First-principles data

| Compound | Space group | System | Theory | Remark | Result | experiment |
|---|---|---|---|---|---|---|
| tin vanadium oxide (SnV₃O₉) | Cc, No. 9 | - | r2SCAN+U | - | mean atomic volume 13 Å3/atom | - |
| intermetallic Sc₇Al₃ | Cmmm, No. 65 | - | r²SCAN | - | formation enthalpy -0.3 eV per atom | - |
| tantalum vanadium carbide (TaV₂C) | C2/m, No. 12 | - | r²SCAN | - | crystal density 9.72 g cm⁻³; signed distance to the hull of all other phases (positive above) 89 meV/atom; cohesive energy (E_coh) 6.63 eV per atom; DOS at the Fermi level 0.51 per eV per atom | - |
| erbium gallium telluride (Er₃GaTe₂) | Immm, No. 71 | - | r2SCAN+rVV10 | - | crystal density 8.44 g cm⁻³; signed distance to the hull of all other phases (positive above) 20 meV/atom; DOS at the Fermi level 0.25 per eV per atom | - |
| AlICl₂ | C2/m, No. 12 | (111) surface plane | r2SCAN+rVV10 | - | γ_surf 0.1 J/m2 | - |
| thallium technetium oxide (TlTcO₃) | Pm3̄m, No. 221 | - | r²SCAN | - | maximum atomic magnetic moment μ_max 0.88 Bohr magnetons; μ_0M_s 0.00 T; magnitude of the spin polarisation P at the Fermi energy 0.00 %; magnetic energy difference ΔE = E_other − EFM (lowest-energy other order) -60 meV per magnetic atom | - |
| alpha-Al2O3 | R-3c | - | r²SCAN | without LO-TO splitting | highest optical phonon frequency at Γ 760 cm^-1 | highest zone-centre phonon = 751 cm⁻¹ (corundum, ceramic, Raman backscattering) |
| intermetallic FeBe₃ | Pm3̄m, No. 221 | - | r²SCAN | - | shear modulus G 115 GPa; Young's modulus E 276 GPa | - |
| LaMg4Zn2 | P42/mnm | - | r²SCAN | - | formation enthalpy -0.2 eV per atom | - |
| intermetallic ScZrRu₂ | Fm3̄m, No. 225 | - | r²SCAN | - | width of the hyperbolic energy window 0.00 eV; chroma 4; CIE L* 75; red–green coordinate a* 1; b* (yellowness/blueness) 4; minimum plasma frequency over polarization directions 5.91 eV | - |
| CuAu-I-type GaSb₀.₅As₀.₅ | - | - | HSEsol, of the electrons alone, at long wavelengths | - | refractive index anisotropy (Δn) 0.032; n 3.577 | - |
| lanthanum niobium oxide (LaNb₃O₉) | P2₁/m, No. 11 | - | r²SCAN | - | κph,a (300 K, r2SCAN BTE) 1.39 W/(m·K); κL along b at 300 K (r2SCAN, phonon BTE) 2.06 W/(m·K); phonon thermal conductivity along the c axis at 300 K from r2SCAN Boltzmann transport calculations 1.47 W/(m·K); κ-weighted median phonon MFP (r2SCAN, BTE, 300 K) 4.5 nm; direction-averaged phonon thermal conductivity of the isotopically pure crystal at 300 K from the Boltzmann transport equation with r2SCAN 1.62 W/(m·K); four-phonon contribution to the total scattering rate of heat-carrying phonons at 300 K (BTE, r2SCAN) 15.4 % | - |
| KCdGeAs₂ | P1̄, No. 2 | - | r²SCAN | - | formation enthalpy -0.4 eV per atom | - |
| defect chalcopyrite zinc gallium telluride | - | (110) surface plane | r²SCAN | may be polar | γ_surf 0.4 J/m2 | - |
| potassium thioantimonate (K₃SbS₄) | I4̄3m, No. 217 | (100) surface plane | r2SCAN+rVV10 | - | γ_surf 0.4 J/m2 | - |
| calcium magnesium antimonide (CaMg₅Sb₄) | P3̄m1, No. 164 | - | r2SCAN+rVV10 | - | total magnetic moment per atom 0.0 Bohr magnetons per atom | - |
| actinium palladium germanide (AcPd₂Ge₂) | I4/mmm, No. 139 | - | PBEsol | - | mean atomic volume 20 Å3/atom | - |
| Cu2HgSiTe3S | Cm | (001) surface | r2SCAN+rVV10 | may be polar | γ_surf 0.8 J/m2 | - |
| calcium nickel oxide (Ca₂Ni₃O₈) | C2/m, No. 12 | - | phonons at Γ and the response to a field (r2SCAN+U) | - | zero-frequency dielectric constant ε(0) given to AMSET 11.4; effective polar phonon frequency in energy units 58 meV | - |
| zinc iron chloride (ZnFe₂Cl₈) | C2/m, No. 12 | - | r2SCAN+U+rVV10 | - | shear modulus G 12 GPa; Young's modulus E 31 GPa | - |
| intermetallic V₄W₃Al | Im3̄m, No. 229 | spin-orbit: if heavy | Ziman's formula (on r2SCAN's electron-phonon coupling, with PBEsol's spin-orbit correction) | - | phonon-limited TCR at 300 K 0.390 % per K | - |
| lithium molybdenum oxide (Li₃MoO₄) | I4̄2m, No. 121 | - | r²SCAN | - | formation enthalpy -2.2 eV per atom | - |
| CdBeSi₂N₄ | I4̄, No. 82 | (121) surface plane | r²SCAN | may be polar | γ_surf 2.2 J/m2 | - |
| rubidium barium oxide (Rb₂BaO₂) | P2₁/c, No. 14 | - | the Bethe-Salpeter equation for an X-ray absorption spectrum (on r2SCAN's bands) | at one of O's 2 sites | O K-edge XANES first-peak cross section (BSE) 1.48 Mb | - |
| Sr2CaO3 | Fddd | (102) surface | r²SCAN | - | γ_surf 0.8 J/m2 | - |
| ordered Hg₀.₂₅Zn₀.₇₅Te | I4̄2m, No. 121 | - | HSE06 | - | theoretical direct gap Eg^dir 1.55 eV; theoretical Eg (with SOC) 1.25 eV | - |
| magnesium vanadium oxide (Mg₄VO₅) | R3̄m, No. 166 | temperature: 300 | Boltzmann equation in the hybrid HSE06 | without scattering by spins | average lattice thermal conductivity at 300 K (HSE06) 24.73 W/(m·K); HSE06 Boltzmann-transport lattice thermal conductivity κl along the poorest-conducting direction at 300 K 16.78 W/(m·K); lattice thermal conductivity anisotropy ratio κ_max/κ_min at 300 K (BTE, HSE06) 1.71 | - |
| magnesium cadmium sulfide (Mg₂CdS₃) | Fdd2, No. 43 | - | r2SCAN+rVV10 | - | total magnetic moment per atom 0.0 Bohr magnetons per atom | - |
| intermetallic Sc₃Mg₂Zr | P4/mmm, No. 123 | - | r2SCAN+rVV10 | - | width of the hyperbolic energy window 0.00 eV; chroma 4; CIE L* 78; red–green coordinate a* 4; b* (yellowness/blueness) 1; minimum plasma frequency over polarization directions 2.12 eV | - |
| Ca(SH)Br | P6₃mc, No. 186 | - | r2SCAN+rVV10 | - | formation enthalpy -1.5 eV per atom | - |
| intermetallic Mn₂Co₃Ga | Cmmm, No. 65 | (100) surface plane | r²SCAN | - | WF 4.5 eV | - |
| ordered Hf₁.₅Zr₀.₅N | C2/m, No. 12 | - | r²SCAN | - | total magnetic moment per atom 0.0 Bohr magnetons per atom | - |